Calculated properties

Calculations on Cd4HgSe2Te3 (Imm2) with Stillinger-Weber (force field) yield a volume of 31 Å³ per atom.
With PBEsol, we obtain for BaSnCO (P3m1, trigonal) (remark: doubtful: the gap is so narrow that the bands may be crossed or inverted) a calculated smallest direct gap of 0.559 eV.
With PBEsol, we obtain for ZrSiC2 (P6_3mc, hexagonal) (ε_biax = -3% in the (0001) plane, all other strains zero) a mean distance to the nearest neighbour of 1.939 Å, a shortest distance from C to its first shell of neighbours of 1.879 Å and a longest distance from C to its first shell of neighbours of 2.081 Å.
With LDA, we obtain for In2Al2N3P (Pmm2) (+3% uniaxial strain along [100]) a lattice constant a of 3.491 Å, a lattice constant b of 3.515 Å, a lattice constant c of 9.557 Å, a density of 5.049 g/cm³, a mean distance to the nearest neighbour of 2.045 Å and a shortest distance from N to its first shell of neighbours of 1.941 Å.
With PBEsol, we obtain for Li2SbNbO6 (R-3, rhombohedral) (uniaxial strain ε = +0.75% along [0001]) a lowest optical phonon at the zone centre (negative if imaginary) of 134.9 cm⁻¹.
With PBE+U, we obtain for Ba5Fe4CO13 (Pm, monoclinic) a lattice constant a of 9.220 Å, a lattice constant b of 3.961 Å, a lattice constant c of 9.226 Å and a β of the conventional cell of 90.20 °.
Calculations on ordered Si0.5Sn0.5 (Fm-3m, cubic) with revTPSS (remark: doubtful: it includes the strain energy of another functional's geometry) yield a formation energy of 0.2 eV per atom.
Calculations on Li4MnCo3O8 (R-3m, rhombohedral) with optB88-vdW (remark: doubtful) yield a density of states within about 0.4 eV of the Fermi level of 0.256 states/eV per atom.
With GFN1-xTB (tight binding), we obtain for Ge7C (Cm, monoclinic) a density of states within about 0.2 eV of the Fermi level of 0.150 states/eV per atom.
Calculations on ordered AlP0.5As0.25Sb0.25 (Pmm2, orthorhombic) (uniaxial strain ε = +3% along [001]) with PBEsol yield a volume of 23 Å³ per atom.
Calculations on LaYAl2O6 (P4/mmm) with HSE06@PBE yield a calculated band gap of 4.9 eV.
Calculations on AgCuS (Cmcm, orthorhombic) (ε_biax = -3.6% in the (010) plane, all other strains zero) with PBE (remark: doubtful) yield an energy relative to the unstrained cell of 17.99 meV/atom.
With PBEsol, we obtain for Fe3Co7 (Amm2, orthorhombic) ((001)-plane biaxial strain: +1%) a magnetic moment of 1.8 μB per atom.
With RPBE, we obtain for an isolated sheet of VFeCl6 (constrained to the VFeBr6 lattice) a density of states within about 0.2 eV of the Fermi level of 0.729 states/eV per atom, a spin polarisation near the Fermi level of -100 % and a largest spin moment on one atom of 3.790 μB.
With r2SCAN, we obtain for RuTi (Pm-3m) (on the lattice of RuAl) a density of states within about 0.2 eV of the Fermi level of 0.226 states/eV per atom, a mean Fermi velocity of 8.200 10⁵ m/s, a shear modulus (Hill average) of 148.3 GPa, a Young's modulus (Hill average) of 386.2 GPa, an elastic constant C11 of 592.3 GPa and an elastic constant C12 of 192.8 GPa.
In experiments on Mo (Im-3m), the volume is 15.57 Å³/atom (diffraction). Calculations on Mo (Im-3m, cubic) with EAM (force field) yield a volume of 16 Å³ per atom.